| Compound | Space group | lab value | Theory | Volume [Å³/atom] |
|---|---|---|---|---|
| cotunnite-type barium dichloride | - | volume 29.24 Å³/atom (diffraction) | DFT (PBEsol) | 28.4 |
| Ge4Si | C2/m | - | DFT (PBE) | 23.2 |
| FeSi-type chromium monosilicide | - | volume 12.33 Å³/atom (diffraction) | MACE-MPA-0 (machine-learned potential) | 12.5 |
| Ta4Nb4C5P3 | Cm | - | PET-OMat-S (machine-learned potential) | 13.5 |
| Cs2SnBr3I3 | Fmm2 | - | DFT (PBE) | 44.5 |
| MgHg3S3O | P3m1 | - | DFT (PBEsol) | 22.3 |
| NiSi | Pmmn | NiSi (Pnma): volume 12.15 Å³/atom (diffraction) | DFT (PBEsol) | 11.3 |
| ilmenite-type magnesium metagermanate | - | volume 9.67 Å³/atom (diffraction) | PBE+U | 10.3 |
| ordered Hf0.5Ti0.5GeO4 | I-4 | - | MACE-MPA-0+D3(BJ) (machine-learned potential) | 10.0 |
| IrNiSi2 | Pmc2_1 | - | DFT (r2SCAN) | 13.1 |
| Li4S3O | P3m1 | - | DFT (PBEsol) | 13.9 |
| Pt4Bi3Sb5 | R3 | - | DFT (PBE) | 24.6 |
| Al2In2P2AsSb | Pmm2 | - | BLYP | 27.7 |
| CoGa2 | P4/mmm | - | PET-OMat-S (machine-learned potential) | 14.6 |
| K2MgZnF6 | Fm-3m | - | DFT (PBEsol) | 12.9 |
| Pb2SnS2Se | P3m1 | - | DFT (PBE) | 27.4 |
| Sr2CaMgF8 | I4/mmm | - | DFT (PBE) | 14.4 |
| chalcopyrite zinc silicon diarsenide | I-42d | - | DFT (r2SCAN) | 21.5 |
| In6As4SbP | Cm | - | DFT (PBE) | 30.1 |
| SnSi5 | P3m1 | - | DFT (PBE) | 22.8 |
| ordered Ga0.5Al0.5As | R3m | - | DFT (r2SCAN) | 22.8 |
| GeSiCSn | P3m1 | - | DFT (PBE) | 19.0 |
| diamond cubic elemental silicon | Fd-3m | volume 20.02 Å³/atom (298 K, diffraction) | DFT (LDA) | 19.6 |
| zinc-blende ZnO | - | ZnO (P63mc): volume 11.90 Å³/atom (293 K, diffraction) | DFT (r2SCAN) | 11.8 |